DFT results

Task: estimate the r2SCAN result for tetragonal AlGaAu2Y in P4/nmm, tetragonal.
Answer: atomic volume 19.5 Å^3/atom

Task: estimate the MACE-MPA-0 (machine-learned potential) result for tetragonal Co5MoSi4 in P4/mmm, tetragonal.
Answer: atomic volume 10.9 Å^3/atom

Task: estimate the r²SCAN-L result for Ti3Nb3Ir2 in Pmm2.
Answer: atomic volume 16.4 Å^3/atom

Measurements on Ag4Lu (I4/m) find a volume of 18.50 Å³/atom (diffraction).
Q: What does HSE06 give for tetragonal Ag4Lu in I4/m, tetragonal?
A: The atomic volume is 19.1 Å^3/atom.

Task: estimate the PBEsol result for orthorhombic RuCo2Ti3Si3 in Amm2, orthorhombic.
Answer: atomic volume 13.0 Å^3/atom

Task: estimate the MEAM (force field) result for monoclinic ZrCu in Cm, monoclinic (-4.5% strain applied along the [001] axis).
Answer: atomic volume 17.0 Å^3/atom

Q: What does r2SCAN give for trigonal Si3C2Sn in P3m1, trigonal ((0001) plane strained biaxially by +1.5%)?
A: The atomic volume is 15.7 Å^3/atom.

Task: estimate the HSE06 result for hexagonal LiCaAs in P-6m2, hexagonal.
Answer: atomic volume 21.5 Å^3/atom

Task: estimate the Stillinger-Weber (force field) result for monoclinic ZnHgSeTe in C2, monoclinic (P1 chemical order, 50% hetero-pairs).
Answer: atomic volume 28.0 Å^3/atom

Q: What does HSE06 give for Sr10N4SeS3 in P1 (-1% biaxial strain in the (010) plane)?
A: The atomic volume is 25.0 Å^3/atom.

In the lab, Ni2La3O7 (Cmcm) shows a volume of 12.56 Å³/atom (diffraction).
Task: estimate the MACE-MPA-0 (machine-learned potential) result for tetragonal bilayer Ruddlesden–Popper Ni2La3O7.
Answer: atomic volume 12.7 Å^3/atom

Task: estimate the r2SCAN result for tetragonal PtZrGe2 in P4/nmm, tetragonal.
Answer: atomic volume 17.4 Å^3/atom

Task: estimate the PBEsol result for trigonal ZnCo3Re2 in P-3m1, trigonal (remark: doubtful: this method may have relaxed the cell to another structure than the given one).
Answer: atomic volume 12.0 Å^3/atom

As measured, unstrained PbCsCl3 (Pm-3m) has a volume of 35.22 Å³/atom (diffraction).
Q: What does r2SCAN give for cubic perovskite PbCsCl3 ((001) plane strained biaxially by -1%)?
A: The atomic volume is 35.8 Å^3/atom.

Task: estimate the LDA result for rhombohedral Ag5Pt3 in R-3m, rhombohedral.
Answer: atomic volume 15.4 Å^3/atom

Q: What does PBEsol give for trigonal ZnSr3Sb2O9 in P-3m1, trigonal?
A: The atomic volume is 12.9 Å^3/atom.